DFT results

LDA gives face-centered cubic platinum (external pressure of 5 GPa) a cell volume per atom of 14.6 A^3/atom. As measured, Pt (Fm-3m) at ambient pressure has a volume of 15.08 Å³/atom (diffraction).